| formula | symmetry | method | remark | formation energy [eV per atom] | observed |
|---|---|---|---|---|---|
| rhombohedral Cd2HgBe2S5 | R3m, rhombohedral | TPSS | doubtful: it includes the strain energy of another functional's geometry | -0.5 | - |
| Ir2ZnAl | P4/mmm | rev-vdW-DF2 | - | -0.5 | - |
| trigonal ordered Ba0.5Ca0.5CuAg | P-3m1, trigonal | WC | doubtful: it includes the strain energy of another functional's geometry | -0.1 | - |
| tetragonal YCuP2 | I-4m2, tetragonal | DFT (PBEsol) | - | -0.9 | - |
| tetragonal Ni6AlSi | P4/mmm, tetragonal | PET-OMat-S (machine-learned potential) | - | -0.4 | - |
| rhombohedral ordered Ga0.2Al0.8Sb | R3m, rhombohedral | PET-OMAD-S+D3(BJ) (machine-learned potential) | - | 0.0 | - |
| trigonal Ta3TiN2 | P3m1, trigonal | AM05 | - | -1.2 | - |
| PbCl2 | Fm-3m | RPA@r²SCAN | doubtful: it includes the strain energy of another functional's geometry | -1.3 | PbCl2 (Pnma): formation enthalpy = -359 kJ/mol (standard enthalpy quoted from a thermochemical table) |
| ZrRu2Sb | P4/mmm | DFT (PBEsol) | - | -0.4 | - |
| tetragonal LaPtGe2Si | I4mm, tetragonal | r²SCAN+SOC | - | -0.8 | - |
| tetragonal PtNi2Si3 | P4/mmm, tetragonal | PET-OMat-S (machine-learned potential) | - | -0.2 | - |
| hexagonal MoCoP | P-62m, hexagonal | DFT-LDA | doubtful: it includes the strain energy of another functional's geometry | -0.7 | - |
| tetragonal LaTi2Ga2 | I4/mmm, tetragonal | HSE06 hybrid DFT | doubtful | -0.5 | - |
| tetragonal Ag2CdSiSe4 | I-42m, tetragonal | HSE06 hybrid DFT | doubtful: it includes the strain energy of another functional's geometry | -0.5 | - |
| LaScPt2Ga2 | P-3m1 | r²SCAN+rVV10 | doubtful: it includes the strain energy of another functional's geometry | -1.2 | - |
| orthorhombic Nb2IrCo5 | Amm2, orthorhombic | rev-vdW-DF2 | - | -0.3 | - |